## TiMoB4 (Immm)
r2SCAN results
volume: 8.6 Å³/atom

## Mg3Pt4In8 (Pm-3m)
r2SCAN+rVV10 results
volume: 19.2 Å³/atom

## NaBa3RuS6 (R-3c)
r2SCAN results
volume: 25.9 Å³/atom

## Co2TiO6 (P21/c)
r2SCAN results
volume: 9.2 Å³/atom

## InGa5N6 (P-4m2)
HSE06 results
volume: 12.0 Å³/atom

## Ba3Ge4Si2 (P31m)
r2SCAN results
volume: 27.2 Å³/atom

## Sc3TiTa (Pnma)
r2SCAN results
volume: 21.6 Å³/atom

## VTc6Ge (P4/mmm), no spin
r2SCAN results
volume: 14.1 Å³/atom

## cubic BAs
r2SCAN results
volume: 13.7 Å³/atom
measured: volume = 13.63 Å³/atom (diffraction)

## CaPbSnSe3 (P3m1)
r2SCAN+rVV10 results
volume: 27.5 Å³/atom

## SnGeTe2 (Fd-3m)
r2SCAN+rVV10 results
volume: 28.9 Å³/atom

## LiGaO2 (Cm)
r2SCAN results
volume: 10.6 Å³/atom
measured: LiGaO2 (Pna21): volume = 10.75 Å³/atom (diffraction)

## CuAu-type In0.5Ga0.5P
HSE06 results
volume: 22.9 Å³/atom

## cubic perovskite BaNbO3 (Pm-3m)
r2SCAN+rVV10 results
volume: 13.7 Å³/atom
measured: volume = 13.18 Å³/atom (diffraction)

## LaYGa2O6 (Pmn21)
r2SCAN results
volume: 11.4 Å³/atom

## Cu2HfTe3 (C2/m)
r2SCAN+rVV10 results
volume: 24.5 Å³/atom
measured: volume = 24.42 Å³/atom (diffraction)

## ordered Ga0.5Al1.5Se3 (P1)
r2SCAN results
volume: 25.3 Å³/atom

## Mg3Ga2P4 (Pbam)
r2SCAN results
volume: 20.4 Å³/atom

## NF3 (I-43m)
r2SCAN+rVV10 results
volume: 13.8 Å³/atom

## Nb2CuAl5 (P4/mmm)
r2SCAN results
volume: 15.6 Å³/atom

## Ba3P (P63/mcm)
r2SCAN+rVV10 results
volume: 55.4 Å³/atom

## 1T-NbSe2 (P-3m1)
r2SCAN+rVV10 results
volume: 22.1 Å³/atom
measured: NbSe2 (P-6m2): volume = 21.56 Å³/atom (diffraction)

## FeNiAl2 (Pmmm)
r2SCAN results
volume: 12.2 Å³/atom

## ordered PbAs0.25P0.75 (P-1)
r2SCAN+rVV10 results
volume: 29.3 Å³/atom

## CoZn (C2221)
r2SCAN results
volume: 12.2 Å³/atom

## Ca2TeF2 (P-3m1)
r2SCAN results
volume: 20.9 Å³/atom

## Se8S (C2)
r2SCAN results
volume: 29.1 Å³/atom

## Mo2O5 (C2/c)
r2SCAN+U results
volume: 11.6 Å³/atom

## InAl4As5 (I-4m2)
r2SCAN+rVV10 results
volume: 23.7 Å³/atom

## AgCuHgSiTe4 (I-4)
r2SCAN results
volume: 29.7 Å³/atom

## CsMoOBr2F3 (C2/m)
rev-vdW-DF2 results
volume: 24.9 Å³/atom

## HgSb (Pbca)
r2SCAN+rVV10 results
volume: 29.3 Å³/atom